[HSEsol] Rb3BAs2 (C2/c): calculated band gap Eg = 2.03 eV
[HSE06 hybrid DFT] MgAl2S4 (Pmn2_1): calculated band gap Eg = 4.24 eV; vs experiment: MgAl2S4 (Pnma): band gap 4.14 eV (single crystal, 300 K, optical energy gap)
[r2SCAN meta-GGA] ordered Ba0.5Ca0.5CO3 (R3m): calculated band gap Eg = 4.68 eV
[r2SCAN meta-GGA] LiEuOs4P4 (P4/mmm): calculated band gap Eg = 0.00 eV